According to GGA-PBEsol, Cd₃PbSe₄ (Pm3̄m) (lattice parameters set to Cd₃PbS₄ values) has a near-Fermi-level density of states (DOS, window half-width ≈ 0.2 eV) of 0.138 states/eV per atom, a VRH shear modulus G of 36.24 GPa, a polycrystalline Young's modulus (Hill) of 97.94 GPa, a single-crystal elastic constant C11 of 211.4 GPa, a single-crystal elastic constant C12 of 58.71 GPa and a single-crystal elastic constant C44 of 20.87 GPa. At the r²SCAN level, NbTa4Mo (C2/m) (on the lattice of NbW4Mo) shows a near-Fermi-level density of states (DOS, window half-width ≈ 0.2 eV) of 0.912 states/eV per atom, a VRH shear modulus G of 78.36 GPa, a polycrystalline Young's modulus (Hill) of 215.1 GPa, a Poisson's ratio νH in the Hill approximation of 0.372, a longitudinal wave speed cL in a polycrystal of 4.963 km s⁻¹ and an aggregate shear-wave velocity VS of 2.238 km s⁻¹. According to r²SCAN, YGe₂ (P6/mmm) has a near-Fermi-level density of states (DOS, window half-width ≈ 0.2 eV) of 0.447 states/eV per atom and a Fermi-surface average of vF of 7.440 10⁵ m/s. At the DFT-LDA level, FeB2 (P6/mmm) (on the lattice of AlB2) shows a near-Fermi-level density of states (DOS, window half-width ≈ 0.2 eV) of 0.915 states/eV per atom, a Fermi-surface average of vF of 2.347 10⁵ m/s, a spin polarization near the Fermi level of -14.55 % and a maximum site-projected spin moment of 1.988 μB. At the GGA-PBEsol level, NbNi₂Pt₃Al₂ (P3m1) shows a near-Fermi-level density of states (DOS, window half-width ≈ 0.2 eV) of 0.525 states/eV per atom. According to GGA-PBEsol, Zr4WMn5 (P4/mmm) (on the lattice of Ti4WMn5) has a near-Fermi-level density of states (DOS, window half-width ≈ 0.2 eV) of 0.808 states/eV per atom, a spin polarization near the Fermi level of -13.73 %, a VRH shear modulus G of 102.3 GPa, a polycrystalline Young's modulus (Hill) of 278.1 GPa, a single-crystal elastic constant C11 of 540.3 GPa and a single-crystal elastic constant C12 of 228.7 GPa. At the DFT-LDA level, TaCo₂Al (Fm3̄m) shows a near-Fermi-level density of states (DOS, window half-width ≈ 0.2 eV) of 0.891 states/eV per atom, a Fermi-surface average of vF of 2.308 10⁵ m/s, a spin polarization near the Fermi level of -6.12 % and a maximum site-projected spin moment of 0.643 μB. In experiments on it, the ordered moment is 0.75 μB (for Co). According to r2SCAN+D3(BJ), PtV₂S₆ (C2/m) (uniaxial strain ε = +2% along [010]) has a near-Fermi-level density of states (DOS, window half-width ≈ 0.2 eV) of 0.183 states/eV per atom, an E(ε) − E(0) of 3.570 meV per atom and a uniaxial stress σ (positive in tension) of 3.159 GPa. According to LDA (VWN), Ta3Co4Al (P4/mmm) has a near-Fermi-level density of states (DOS, window half-width ≈ 0.2 eV) of 0.681 states/eV per atom. At the r²SCAN level, Ta2CrFeRu2 (C2/m) (+1.5% uniaxial strain along [100]) (remark: doubtful) shows a near-Fermi-level density of states (DOS, window half-width ≈ 0.2 eV) of 1.060 states/eV per atom, a spin polarization near the Fermi level of -20.61 %, a maximum site-projected spin moment of 2.528 μB, an E(ε) − E(0) of 1.592 meV per atom and a uniaxial stress σ (positive in tension) of 2.153 GPa. According to GGA-PBEsol, Mg₄GaSn₅ (P4/mmm) (uniaxial strain ε = +3% along [110]) has a near-Fermi-level density of states (DOS, window half-width ≈ 0.2 eV) of 0.433 states/eV per atom, an E(ε) − E(0) of 1.415 meV per atom and a uniaxial stress σ (positive in tension) of 0.508 GPa. At the optB88-vdW level, Rh₃Pt₄ (Immm) shows a near-Fermi-level density of states (DOS, window half-width ≈ 0.2 eV) of 1.824 states/eV per atom.